{"compound": "CoAg2Al5", "space_group": "P-3m1", "method": "PET-OMat-S (machine-learned potential)", "VRH shear modulus G [GPa]": 27.57, "E_VRH [GPa]": 75.09, "elastic modulus C11 [GPa]": 129.1, "elastic modulus C12 [GPa]": 67.60, "elastic modulus C13 [GPa]": 69.94, "elastic modulus C33 [GPa]": 142.6}
{"compound": "Li2SnCl6", "space_group": "Fm-3m", "method": "PBEsol", "electron band mass [mₑ]": 0.39}
{"compound": "HfSnS2Se2", "space_group": "P3m1", "system": "+3% biaxial strain in the (0001) plane", "method": "PBE+D3(BJ)", "lowest optical-branch frequency at the BZ center (negative for an imaginary mode) [1/cm]": 24.22, "orientationally averaged electronic relative permittivity ε_r,∞": 9.647, "mean long-wavelength refractive index": 3.106}
{"compound": "MnNiTi2O6", "space_group": "R3", "method": "vdW-DF2", "remark": "not the ground state; doubtful: it includes the strain energy of another functional's geometry", "formation energy per atom [eV per atom]": -2.57}
{"compound": "Cu6AlSn", "space_group": "Pmm2", "system": "+3% uniaxial strain along [001], other dimensions held", "method": "PBEsol", "average DOS within approximately ±0.2 eV of the Fermi level [states/eV per atom]": 0.280, "strain energy [meV per atom]": 6.291, "axial stress under uniaxial loading (tensile positive) [GPa]": 5.252}
{"compound": "MgZnO2", "space_group": "R3m", "system": "at 8 GPa", "method": "rigid-ion Morse (force field)", "average volume per atom [Å3/atom]": 11.3}
{"compound": "Hf2ZrTi2N5", "space_group": "Cm", "system": "+1.2% biaxial strain in the (010) plane", "method": "PBE", "maximum first-shell bond length around nitrogen [angstrom]": 2.322, "(010) out-of-plane strain [%]": -0.560}
{"compound": "LiCoO2", "space_group": "P63mc", "method": "HSE06", "calculated energy gap [eV]": 4.08}
{"compound": "titanite-type MnSi2O5", "system": "spins alternating (001) planes", "method": "r2SCAN", "maximum site-projected spin moment [Bohr magnetons]": 4.100}
{"compound": "MgZnHfSiO6", "space_group": "R3", "method": "PBE0@PBE", "calculated lowest direct bandgap [eV]": 6.617}
{"compound": "Ta2Mo3Co3", "space_group": "Amm2", "system": "at 2.5 GPa", "method": "PBE", "average volume per atom [Å3/atom]": 14.4}
{"compound": "Ti2SiGe", "space_group": "Pmmm", "system": "+2.4% biaxial strain in the (100) plane", "method": "PBE", "remark": "without LO-TO splitting", "maximum zone-center phonon frequency (no LO-TO splitting) [1/cm]": 351}
{"compound": "RuRhAl2", "space_group": "P4/mmm", "system": "at 12 GPa", "method": "PBEsol", "average DOS within approximately ±0.2 eV of the Fermi level [states/eV per atom]": 0.383, "Fermi-surface average of v_F [10⁵ m/s]": 5.783}
{"compound": "Sn2C3Si3", "space_group": "Cm", "method": "LDA", "average DOS within approximately ±0.2 eV of the Fermi level [states/eV per atom]": 0.135}
{"compound": "Sr2RuSnO6", "space_group": "P4/mmm", "method": "MACE-MPA-0 (machine-learned potential)", "VRH shear modulus G [GPa]": 69.66, "E_VRH [GPa]": 181.1, "elastic modulus C11 [GPa]": 237.6, "elastic modulus C12 [GPa]": 113.3, "elastic modulus C13 [GPa]": 99.57, "elastic modulus C33 [GPa]": 256.4}
{"compound": "BC2N", "space_group": "P222_1", "method": "PBE", "ε_s": 6.7}
{"compound": "cubic cesium lead bromide", "system": "+3% shear strain between [110] and [001]", "method": "PBEsol", "harmonic average of the effective mass of holes over crystal directions [mₑ]": 0.137, "strain energy [meV per atom]": 0.445, "τ [GPa]": 0.118, "measured": "unstrained CsPbBr3 (Pnma): hole mass = 0.24 m_e (single crystal, angle-resolved photoelectron spectroscopy)"}
{"compound": "ZrMoC2", "space_group": "P4/mmm", "system": "+0.75% biaxial strain in the (001) plane", "method": "PET-OMAD-S (machine-learned potential)", "average volume per atom [Å3/atom]": 11.5}
{"compound": "WZrS4", "space_group": "P1", "method": "MS2", "remark": "doubtful: it includes the strain energy of another functional's geometry", "formation energy per atom [eV per atom]": -0.62}
{"compound": "lutetium tantalate", "space_group": "P-4m2", "method": "mBJ", "calculated lowest direct bandgap [eV]": 3.837}
{"compound": "ScMn2SbO6", "space_group": "Fm-3m", "method": "PBE", "remark": "not the ground state", "mass density [g/cm^3]": 4.875, "average nearest-neighbour interatomic distance [angstrom]": 2.137, "a-axis length [angstrom]": 7.977, "average distance from the Mn site to its 12 nearest neighbors [angstrom]": 2.821}
{"compound": "Al5InGa2Sb2As6", "space_group": "Pm", "system": "-1% uniaxial strain along [010]", "method": "PBEsol", "electron band mass [mₑ]": 0.07}
{"compound": "Mg2ZnO3", "space_group": "P-3m1", "system": "+1.6% uniaxial strain along [0001]", "method": "AM05+U", "electron band mass [mₑ]": 0.31}
{"compound": "PdCrO2", "space_group": "C2/m", "system": "-3% uniaxial strain along [010]", "method": "PBE", "maximum first-shell bond length around chromium [angstrom]": 1.985, "average strain perpendicular to the loading direction [%]": 0.731}